As measured, GeTe (Fm-3m) has a volume of 26.81 Å³/atom (diffraction). Within LDA, cubic GeTe (Fm-3m) is found to have a mean atomic volume of 25.0 Å3/atom.